First-principles data

Q: What does MACE-MPA-0 (machine-learned potential) give for ordered Ba0.5Ca0.5Ga4 [Cmmm]?
A: The Voigt–Reuss–Hill shear modulus is 21.02 GPa, the Young's modulus E in the Hill approximation is 53.98 GPa and the highest Γ-point phonon frequency of the simulation cell is 219.4 cm⁻¹.

Q: What does SevenNet-0 (machine-learned potential) give for PdPtGeSi [P21/m]?
A: The Voigt–Reuss–Hill shear modulus is 20.68 GPa and the Young's modulus E in the Hill approximation is 58.83 GPa.

Task: estimate the r²SCAN result for MgZnGe4O10 [Amm2].
Answer: Voigt–Reuss–Hill shear modulus 76.37 GPa, Young's modulus E in the Hill approximation 202.5 GPa, highest Γ-point phonon frequency of the simulation cell 864.1 cm⁻¹, enthalpy of mixing ΔH_mix from the Cmcm end members MgGe2O5 and ZnGe2O5 0.328 meV atom⁻¹, Voigt-Reuss-Hill Poisson ratio ν_VRH 0.325 and aggregate compressional wave velocity VP 7.477 km/s

Task: estimate the PET-OMAD-S (machine-learned potential) result for ordered KSn1.25Si1.75P3 [Pm].
Answer: Voigt–Reuss–Hill shear modulus 16.61 GPa, Young's modulus E in the Hill approximation 38.86 GPa, highest Γ-point phonon frequency of the simulation cell 496.3 cm⁻¹, enthalpy of mixing ΔH_mix from the Pnma end members KSn3P3 and KSi3P3 12.41 meV atom⁻¹, Voigt-Reuss-Hill Poisson ratio ν_VRH 0.170 and aggregate compressional wave velocity VP 3.562 km/s

Task: estimate the MACE-MPA-0 (machine-learned potential) result for AlScGa4In2O12 [P1] (remark: doubtful: it relaxed to a cell whose proportions differ from the given one's by over 8%).
Answer: Voigt–Reuss–Hill shear modulus 47.10 GPa, Young's modulus E in the Hill approximation 126.1 GPa, highest Γ-point phonon frequency of the simulation cell 715.0 cm⁻¹ and enthalpy of mixing ΔH_mix from the Cm end members InGa2AlO6 and InGa2ScO6 6.253 meV atom⁻¹

Task: estimate the MACE-MPA-0 (machine-learned potential) result for Si8Ge3C5 [I-4m2].
Answer: Voigt–Reuss–Hill shear modulus 53.20 GPa, Young's modulus E in the Hill approximation 140.8 GPa, highest Γ-point phonon frequency of the simulation cell 629.4 cm⁻¹, Voigt-Reuss-Hill Poisson ratio ν_VRH 0.324, empirical Vickers hardness estimate 8.033 GPa and aggregate compressional wave velocity VP 7.378 km/s

Task: estimate the PET-OMat-S (machine-learned potential) result for Al2InB3SbAs5 [Cm].
Answer: Voigt–Reuss–Hill shear modulus 47.12 GPa, Young's modulus E in the Hill approximation 117.0 GPa, highest Γ-point phonon frequency of the simulation cell 596.9 cm⁻¹, enthalpy of mixing ΔH_mix from the Cm end members Al2InB3Sb6 and Al2InB3As6 -37.05 meV atom⁻¹, Voigt-Reuss-Hill Poisson ratio ν_VRH 0.241 and empirical Vickers hardness estimate 7.115 GPa

Q: What does PET-OMAD-S (machine-learned potential) give for MgBe3 [P-6m2]?
A: The Voigt–Reuss–Hill shear modulus is 62.34 GPa, the Young's modulus E in the Hill approximation is 146.3 GPa, the c11 is 137.2 GPa, the c12 is 44.98 GPa, the c13 is 33.70 GPa and the c33 is 175.7 GPa.

Q: What does PBE give for ordered Sn0.25Si0.25Ge0.5 [Cm]?
A: The Voigt–Reuss–Hill shear modulus is 39.56 GPa, the Young's modulus E in the Hill approximation is 96.30 GPa, the Voigt-Reuss-Hill Poisson ratio ν_VRH is 0.217, the empirical Vickers hardness estimate is 5.974 GPa, the aggregate compressional wave velocity VP is 4.810 km/s and the transverse acoustic velocity vT in polycrystalline form is 2.891 km/s.

Q: What does Stillinger-Weber (force field) give for ZnCd2SeTe2 [Imm2]?
A: The Voigt–Reuss–Hill shear modulus is 23.46 GPa, the Young's modulus E in the Hill approximation is 60.95 GPa, the Voigt-Reuss-Hill Poisson ratio ν_VRH is 0.299, the aggregate compressional wave velocity VP is 3.766 km/s, the transverse acoustic velocity vT in polycrystalline form is 2.015 km/s and the Debye temperature derived from elastic moduli is 215.9 K.

Task: estimate the PET-OMat-S (machine-learned potential) result for ThCoSn [P-62m].
Answer: Voigt–Reuss–Hill shear modulus 48.32 GPa, Young's modulus E in the Hill approximation 126.2 GPa, c11 159.5 GPa, c12 74.19 GPa, c13 84.35 GPa and c33 171.8 GPa

Q: What does PBEsol give for TlGaTe2 (thallium gallium telluride) [I4/mcm]?
A: The Voigt–Reuss–Hill shear modulus is 16.77 GPa, the Young's modulus E in the Hill approximation is 42.26 GPa, the c11 is 43.39 GPa, the c12 is 19.39 GPa, the c13 is 18.09 GPa and the c33 is 71.08 GPa.

Task: estimate the PET-OMat-S (machine-learned potential) result for Ga5In2P7 [R3m].
Answer: Voigt–Reuss–Hill shear modulus 41.29 GPa, Young's modulus E in the Hill approximation 103.4 GPa, c11 128.7 GPa, c12 40.72 GPa, c13 34.79 GPa and c33 148.3 GPa

Task: estimate the PET-OMat-S+D3(BJ) (machine-learned potential) result for ordered Al1.5Ga0.5SbBi [C2].
Answer: Voigt–Reuss–Hill shear modulus 26.78 GPa, Young's modulus E in the Hill approximation 67.51 GPa, highest Γ-point phonon frequency of the simulation cell 322.5 cm⁻¹ and enthalpy of mixing ΔH_mix from the I-42d end members Ga2SbBi and Al2SbBi 3.083 meV atom⁻¹

Q: What does PBE give for AlSr3N3 [P63/m]?
A: The Voigt–Reuss–Hill shear modulus is 33.66 GPa, the Young's modulus E in the Hill approximation is 84.11 GPa, the c11 is 89.27 GPa, the c12 is 21.70 GPa, the c13 is 44.35 GPa and the c33 is 120.3 GPa.

Q: What does SevenNet-l3i5+D3(BJ) (machine-learned potential) give for ordered Al1.5In0.5PO5 [P1]?
A: The Voigt–Reuss–Hill shear modulus is 69.38 GPa, the Young's modulus E in the Hill approximation is 170.5 GPa, the highest Γ-point phonon frequency of the simulation cell is 1075 cm⁻¹, the enthalpy of mixing ΔH_mix from the P-1 end members In2PO5 and Al2PO5 is -122.4 meV atom⁻¹, the Voigt-Reuss-Hill Poisson ratio ν_VRH is 0.229 and the aggregate compressional wave velocity VP is 6.891 km/s.

Task: estimate the PBE result for h-tungsten(VI) oxide [P6/mmm].
Answer: Voigt–Reuss–Hill shear modulus 115.8 GPa, Young's modulus E in the Hill approximation 285.6 GPa, c11 378.4 GPa, c12 86.22 GPa, c13 30.01 GPa and c33 568.9 GPa

Q: What does MACE-MPA-0+D3(BJ) (machine-learned potential) give for ordered ZnGa0.5Al0.5InO4 [C2/m]?
A: The Voigt–Reuss–Hill shear modulus is 70.42 GPa, the Young's modulus E in the Hill approximation is 184.8 GPa, the highest Γ-point phonon frequency of the simulation cell is 624.0 cm⁻¹, the enthalpy of mixing ΔH_mix from the R-3m end members Zn2GaAl3O8 and Zn2GaIn3O8 is 33.12 meV atom⁻¹, the Voigt-Reuss-Hill Poisson ratio ν_VRH is 0.312 and the aggregate compressional wave velocity VP is 6.552 km/s.

Q: What does PET-OMAD-S (machine-learned potential) give for Nb [Im-3m]?
A: The Voigt–Reuss–Hill shear modulus is 22.19 GPa, the Young's modulus E in the Hill approximation is 63.40 GPa, the c11 is 196.3 GPa, the c12 is 123.0 GPa, the c44 is 15.66 GPa and the Voigt-Reuss-Hill Poisson ratio ν_VRH is 0.428.
In experiments on Nb (Im-3m), the shear modulus is 37.3 GPa (293 K), the Young's modulus is 104.9 GPa (bcc), the C11 is 250.3 GPa (single crystal, 77 K, ultrasonic pulse-echo), the C12 is 129 GPa (bcc), the C44 is 28.7 GPa (bcc, 298 K) and the Poisson's ratio is 0.39 (bcc).

Q: What does MACE-MPA-0+D3(BJ) (machine-learned potential) give for Ge2PbSiN4O2 [P1]?
A: The Voigt–Reuss–Hill shear modulus is 35.73 GPa, the Young's modulus E in the Hill approximation is 90.12 GPa, the highest Γ-point phonon frequency of the simulation cell is 822.4 cm⁻¹, the Voigt-Reuss-Hill Poisson ratio ν_VRH is 0.261, the aggregate compressional wave velocity VP is 4.537 km/s and the transverse acoustic velocity vT in polycrystalline form is 2.580 km/s.

Task: estimate the PET-OMat-S (machine-learned potential) result for PdPt3Ge2Si2 [Pm].
Answer: Voigt–Reuss–Hill shear modulus 52.46 GPa, Young's modulus E in the Hill approximation 140.9 GPa, highest Γ-point phonon frequency of the simulation cell 368.1 cm⁻¹ and enthalpy of mixing ΔH_mix from the Pm end members Pt2GeSi and Pd2GeSi -0.953 meV atom⁻¹

Task: estimate the PET-OMat-S+D3(BJ) (machine-learned potential) result for Sb2SeSI2 [Pmc21].
Answer: Voigt–Reuss–Hill shear modulus 11.63 GPa, Young's modulus E in the Hill approximation 29.59 GPa, highest Γ-point phonon frequency of the simulation cell 293.6 cm⁻¹, enthalpy of mixing ΔH_mix from the Pnma end members SbSeI and SbSI 4.480 meV atom⁻¹ and Voigt-Reuss-Hill Poisson ratio ν_VRH 0.272

Q: What does PET-OMat-S (machine-learned potential) give for Sc2SeTe2 [P-6m2]?
A: The Voigt–Reuss–Hill shear modulus is 16.77 GPa, the Young's modulus E in the Hill approximation is 45.21 GPa, the c11 is 76.88 GPa, the c12 is 59.38 GPa, the c13 is 11.28 GPa and the c33 is 128.7 GPa.

Q: What does PET-OMAD-S (machine-learned potential) give for ordered K2AgAs0.5P0.5 [Amm2]?
A: The Voigt–Reuss–Hill shear modulus is 12.66 GPa, the Young's modulus E in the Hill approximation is 31.86 GPa, the highest Γ-point phonon frequency of the simulation cell is 292.1 cm⁻¹, the Voigt-Reuss-Hill Poisson ratio ν_VRH is 0.258, the aggregate compressional wave velocity VP is 3.316 km/s and the transverse acoustic velocity vT in polycrystalline form is 1.893 km/s.

Task: estimate the MACE-MPA-0 (machine-learned potential) result for Sn2RbKO3 [R-3m].
Answer: Voigt–Reuss–Hill shear modulus 16.06 GPa, Young's modulus E in the Hill approximation 38.38 GPa, c11 66.51 GPa, c12 17.67 GPa, c13 3.89 GPa and c33 27.52 GPa

Q: What does PBE give for ordered Na1.5Li1.5Bi [P-6m2]?
A: The Voigt–Reuss–Hill shear modulus is 10.67 GPa, the Young's modulus E in the Hill approximation is 27.30 GPa, the c11 is 42.96 GPa, the c12 is 16.53 GPa and the c13 is 4.94 GPa.

Q: What does PET-OMat-S (machine-learned potential) give for ZnTlY3As3P [R3m]?
A: The Voigt–Reuss–Hill shear modulus is 9.22 GPa, the Young's modulus E in the Hill approximation is 25.50 GPa, the highest Γ-point phonon frequency of the simulation cell is 278.6 cm⁻¹ and the enthalpy of mixing ΔH_mix from the P-43m end members Y3TlZnP4 and Y3TlZnAs4 is -1.107 meV atom⁻¹.

Q: What does SevenNet-0 (machine-learned potential) give for ordered In0.5AlGa0.5O3 [Cm]?
A: The Voigt–Reuss–Hill shear modulus is 62.12 GPa, the Young's modulus E in the Hill approximation is 163.4 GPa, the highest Γ-point phonon frequency of the simulation cell is 767.9 cm⁻¹, the enthalpy of mixing ΔH_mix from the Cm end members InGa3O6 and InAl3O6 is -5.347 meV atom⁻¹, the Voigt-Reuss-Hill Poisson ratio ν_VRH is 0.315 and the aggregate compressional wave velocity VP is 6.847 km/s.

Task: estimate the PET-MAD-S 1.6 (machine-learned potential) result for ordered Hf0.125Zr0.125Ti0.75N [P2/m].
Answer: Voigt–Reuss–Hill shear modulus 148.3 GPa, Young's modulus E in the Hill approximation 369.9 GPa, highest Γ-point phonon frequency of the simulation cell 562.5 cm⁻¹, enthalpy of mixing ΔH_mix from the R-3m end members ZrTi3N4 and HfTi3N4 -0.397 meV atom⁻¹, Voigt-Reuss-Hill Poisson ratio ν_VRH 0.247 and aggregate compressional wave velocity VP 8.024 km/s

Q: What does MACE-MPA-0 (machine-learned potential) give for ordered Co3NiSi0.5Ge1.5 [Pm]?
A: The Voigt–Reuss–Hill shear modulus is 77.93 GPa, the Young's modulus E in the Hill approximation is 206.9 GPa, the highest Γ-point phonon frequency of the simulation cell is 341.7 cm⁻¹, the enthalpy of mixing ΔH_mix from the Pm end members Co3NiGe2 and Co3NiSi2 is 7.476 meV atom⁻¹, the Voigt-Reuss-Hill Poisson ratio ν_VRH is 0.327 and the aggregate compressional wave velocity VP is 5.905 km/s.

Q: What does MACE-MPA-0 (machine-learned potential) give for Ba4HfZrPb2O12 [I4/mmm]?
A: The Voigt–Reuss–Hill shear modulus is 67.95 GPa, the Young's modulus E in the Hill approximation is 172.1 GPa and the highest Γ-point phonon frequency of the simulation cell is 701.0 cm⁻¹.

Q: What does LDA give for CuAu-ordered In0.5Ga0.5Sb (remark: doubtful)?
A: The Voigt–Reuss–Hill shear modulus is 20.06 GPa, the Young's modulus E in the Hill approximation is 53.13 GPa, the Voigt-Reuss-Hill Poisson ratio ν_VRH is 0.324, the aggregate compressional wave velocity VP is 3.651 km/s, the transverse acoustic velocity vT in polycrystalline form is 1.862 km/s and the Debye temperature derived from elastic moduli is 198.3 K.